[r2SCAN+rVV10] CrCuTe4 [P2/m], -3% biaxial strain in the (100) plane: V/N = 25.1 A^3/atom
[EAM (force field)] Ag₃Au [I4/mmm]: V/N = 16.8 A^3/atom
[DFT (r2SCAN)] Cu₃O₃SSr [Pm]: V/N = 15.9 A^3/atom
[hybrid DFT (HSE06)] AlB2-type B₂V: V/N = 7.6 A^3/atom [measured: volume 7.82 Å³/atom (diffraction)]